DFT results

Calculations on Bi1 Lu1 O8 P1 Y1 (I-4m2, No. 119) with LDA (remark: doubtful) yield a hole mass (harmonic mean over directions) of 5.721 m_e.
Calculations on ordered Mg₂Sn₀.₅Ge₀.₅O₄ (P3m1, No. 156) with SCAN+rVV10 yield a formation energy of -2.49 eV per atom.
Calculations on Mg1 Sn5 (P-62m, No. 189) (uniaxial strain ∥ [0001]: +2.25%) with r²SCAN yield a volume of 26.2 Å³ per atom.
With r²SCAN, we obtain for Ca1 Cu1 Ga2 Ge1 (I4mm, No. 107) a formation energy of -0.43 eV per atom.
Calculations on Zr3PtAl3Si2 (P-62m) with PET-OMat-S (machine-learned potential) yield an elastic constant C44 of 82.13 GPa, a Poisson's ratio (Hill average) of 0.333, a longitudinal speed of sound in a polycrystal of 5.604 km/s, a transverse speed of sound in a polycrystal of 2.804 km/s and an elastic Debye temperature of 362.7 K.
With GLLB-SC, we obtain for B3 N2 P1 (Imm2, No. 44) (ε_biax = -1.5% in the (100) plane) a computed smallest direct gap of 1.363 eV.
With r2SCAN+rVV10, we obtain for AlNb2B6 (P6/mmm) (on the lattice of MgNb2B6) a density of states within about 0.2 eV of the Fermi level of 0.243 states/eV per atom.
Calculations on L12 Au₃Ni with optB86b-vdW (remark: doubtful) yield a density of states within about 0.2 eV of the Fermi level of 0.747 states/eV per atom and a mean Fermi velocity of 4.372 10⁵ m/s.
Calculations on Ca3 Ga1 N3 (P4/mmm, No. 123) with HSE06 yield a shear modulus (Hill average) of 39.90 GPa, a Young's modulus (Hill average) of 101.9 GPa, an elastic constant C11 of 150.3 GPa, an elastic constant C12 of 23.19 GPa, an elastic constant C13 of 46.95 GPa and an elastic constant C33 of 150.9 GPa.
Calculations on Al1 As2 Ga2 P1 (I-4m2, No. 119) with LDA yield a transverse speed of sound in a polycrystal of 3.204 km/s and an elastic Debye temperature of 381.0 K.
With PBEsol, we obtain for ordered KTa₀.₅Nb₀.₅O₃ (Imm2, No. 44) (ε_biax = +1% in the (010) plane) (remark: without LO-TO splitting) a highest zone-center phonon of 890 cm⁻¹.
Calculations on La1 Se4 Y1 (C2/m, No. 12) with PBEsol (remark: doubtful: the cell and its end members may not have kept one structure) yield an energy of mixing from LaSe2 and YSe2 in the C2/m structure of 21.77 meV/atom.
With r2SCAN-L, we obtain for Mo1 N1 (P6₃/mmc, No. 194) a volume of 10.1 Å³ per atom. When Mo1 N1 (P63mc) is measured, the volume is 10.01 Å³/atom (diffraction).
Calculations on W2SO5 (P4mm) (+1.5% biaxial strain in the (110) plane) with PBE0 yield a lowest optical phonon at the zone centre (negative if imaginary) of -101.5 cm⁻¹.
With LDA, we obtain for gamma-TiAl (P4/mmm) (-1% uniaxial strain along [001]) a volume of 15.3 Å³ per atom.
Calculations on As1 Ce1 Pd1 (P6₃/mmc, No. 194) with PBEsol+SOC yield a density of states within about 0.2 eV of the Fermi level of 2.958 states/eV per atom, a largest spin moment on one atom of 0.761 μB and a largest orbital moment on one atom, in size of 0.601 μB.
Calculations on Co1 Nb4 Pd1 Ti6 (I4/mmm, No. 139) (ε_biax = +1% in the (110) plane) with r²SCAN yield a density of states within about 0.4 eV of the Fermi level of 1.252 states/eV per atom, an energy relative to the unstrained cell of 0.998 meV/atom and a mean in-plane stress, positive in tension of 0.981 GPa.
With PET-OMAD-S (machine-learned potential), we obtain for Ca2 H1 N1 (R-3m, No. 166) a formation energy of -0.89 eV per atom.
With PET-OMAD-S (machine-learned potential), we obtain for ordered YIn₀.₅Ga₀.₅ (Amm2, No. 38) a lowest optical phonon at the zone centre (negative if imaginary) of 81.16 cm⁻¹.
With PBEsol+DMFT, we obtain for Cu1 O2 S1 Si1 (Pmc2₁, No. 26) a largest lasting moment of a d shell in the paramagnet of 0.055 μB, a largest instantaneous moment of a d shell of 0.402 μB and a mass enhancement of the quasiparticles of 1.027.
Calculations on Pb3 Se4 Sn2 Te1 (R3m, No. 160) with PET-OMAD-S (machine-learned potential) yield a formation energy of -0.46 eV per atom.
Calculations on Cu1 La2 Si1 (Pmmm, No. 47) (at the lattice parameters of La₂AgSi) with PBEsol yield a density of states within about 0.2 eV of the Fermi level of 0.827 states/eV per atom, a mean Fermi velocity of 3.193 10⁵ m/s, a Drude plasma energy (mean over directions) of 3.702 eV and a resistivity times mean free path, ρλ (mean over directions) of 16.40 10⁻¹⁶ Ω m².
With r²SCAN, we obtain for As1 I1 Ra2 (R-3m, No. 166) (uniaxial strain ∥ [11-20]: -2%) a mean transverse strain of 0.595 %.
Calculations on C2 Si1 Ti1 (P6₃mc, No. 186) with PBEsol yield an electron effective mass of 0.36 electron masses.
Calculations on Au1 In2 Pt5 (I4/mmm, No. 139) with PET-OMAD-S (machine-learned potential) yield an elastic constant C44 of 74.19 GPa, a Poisson's ratio (Hill average) of 0.365, a longitudinal speed of sound in a polycrystal of 3.901 km/s, a transverse speed of sound in a polycrystal of 1.797 km/s and an elastic Debye temperature of 238.5 K.
Calculations on B1 Mg3 N3 (P4/mmm, No. 123) (P = 12 GPa) with HSE06 yield a volume of 9.8 Å³ per atom. Experiment gives B1 Mg3 N3 (P63/mmc) at ambient pressure a volume of 12.46 Å³/atom (diffraction).
With PET-MAD-S 1.6 (machine-learned potential), we obtain for Ag1 Cd1 Sn1 (I4mm, No. 107) a volume of 21.7 Å³ per atom.
Calculations on Br1 Cs1 F6 (R-3m, No. 166) with r²SCAN yield a formation energy of -1.63 eV per atom.
With PBEsol, we obtain for Ba2Zn2SiAl (P-6m2) (remark: doubtful: two programs disagree under PBEsol) a resistivity times mean free path, ρλ (along c) of 258.0 10⁻¹⁶ Ω m².
Calculations on Y6Si3TeS2 (C2/m) with WC (remark: doubtful: it includes the strain energy of another functional's geometry) yield an energy of mixing from Y2SiTe and Y2SiS in the P4/mmm structure of 8.721 meV/atom.
Calculations on scheelite-type YVO₄ (I4₁/a, No. 88) with PBE0 yield a computed band gap of 5.15 eV. Measurements on YVO4 (I41/amd) find an optical gap of 4.0 eV (absorption edge, approximate).
Calculations on Cd2 Ge1 Sc1 (P4/mmm, No. 123) (at the lattice parameters of Mg₂ScGe) with MS0 yield a computed band gap of 0.00 eV.